Simulation summary

[SevenNet-0 (machine-learned potential)] HfZr2PtS8 (space group C2/m): E_f = -1.15 eV/atom
[GGA-PBEsol] GaN (space group R3m): E_f = -0.58 eV/atom [experiment: GaN (P63mc): formation enthalpy -100 kJ/mol]
[PET-OMat-S (machine-learned potential)] Zr4Nb4SnGe3 (space group Amm2): Debye characteristic temperature from elastic data = 336.1 K
[PET-OMat-S (machine-learned potential)] CaCdAl8O14 (space group C2), uniaxially strained by -0.75% along [010]: mean atomic volume = 12.6 Å³ per atom
[r²SCAN] MgHg2Te3 (space group Cmc2_1): effective mass of electrons = 0.07 m_e
[PET-OMAD-S (machine-learned potential)] Sr3Ca3SnS8 (space group R-3m), uniaxially strained by +1.5% along [11-20]: strain energy = 1.182 meV atom⁻¹, uniaxial stress (+ tensile, − compressive) = 0.974 GPa
[HSE] Cs2NiBr5 (space group I4mm): mean atomic volume = 39.4 Å³ per atom
[optPBE-vdW] RuPtO4 (space group Cmmm): E_f = -0.95 eV/atom
[HSE] MgCd3F8 (space group Immm) (remark: doubtful: it includes the strain energy of another functional's geometry): E_f = -2.64 eV/atom
[GGA-PBEsol] Be2HgZnTe4 (space group P3m1): effective mass of electrons = 0.11 m_e
[r2SCAN+rVV10] WTlOI2Br2 (space group C2/m): mass density = 6.796 g/cm³, avg. NN distance rNN = 2.519 angstrom, lattice parameter along the a axis = 13.62 angstrom, cell parameter along the b axis = 3.795 angstrom, c-axis lattice parameter = 8.116 angstrom, lattice parameter β (conventional cell) = 107.6 deg
[r²SCAN] Fr5HCl4 (space group I4/m): effective mass of electrons = 0.62 m_e
[r²SCAN] Sr2YScNi4Zn2 (space group C222) (remark: without LO-TO splitting): highest optical phonon frequency at Γ = 216 cm⁻¹
[optB86b-vdW] Ba2CuAl2 (space group R-3m) (remark: doubtful: it includes the strain energy of another functional's geometry): E_f = -0.20 eV/atom
[GGA-PBEsol] In2ZnSnN4 (space group Pm): lowest Γ-point phonon frequency excluding acoustic modes (imaginary reported as negative) = 80.47 cm⁻¹
[HSE] RhAu (space group I4_1/amd), keeping the RhPt lattice: calculated energy gap = 0.00 eV
[optB86b-vdW] PdPt7Ge2 (space group Cm) (remark: doubtful): mean density of states in a window of roughly ±0.2 eV centred on EF = 0.585 states/eV per atom
[PBEsol+SOC] Hf2TaMoS4Se4 (space group C2/m) (remark: not the ground state): mean density of states in a window of roughly ±0.4 eV centred on EF = 0.546 states/eV per atom, maximum spin magnetic moment on a single atom = 0.002 Bohr magnetons
[HISS+SOC] Hg4SSe2Te (space group P-4m2) (remark: doubtful: the gap is so narrow that the bands may be crossed or inverted): calculated direct band gap = 0.077 eV
[BEEF-vdW] LiGaS2 (space group I-42d): E_f = -1.12 eV/atom
[PBEsol on HSE06 bands with spin–orbit coupling] cassiterite (SnO2), (110) in-plane biaxial strain of +1.2%: directionally averaged electron mobility at 300 K = 409.1 cm2/V·s, electron mobility μn (avg. in strained plane, T = 300 K) = 434.4 cm2/V·s, 300 K electron mobility, perpendicular to the plane of strain = 358.6 cm2/V·s [experiment: unstrained SnO2 (P42/mnm): electron mobility 260 cm²/(V s)]
[rVV10] PtPdSe4 (space group P21/c), +4.5% biaxial strain in the (001) plane (remark: without LO-TO splitting): highest optical phonon frequency at Γ = 207 cm⁻¹
[HSE] V3Mo2 (space group R-3m), at 6 GPa: mean atomic volume = 13.6 Å³ per atom
[SevenNet-0 (machine-learned potential)] AlNbO4 (space group F-43m): lowest Γ-point phonon frequency excluding acoustic modes (imaginary reported as negative) = 53.16 cm⁻¹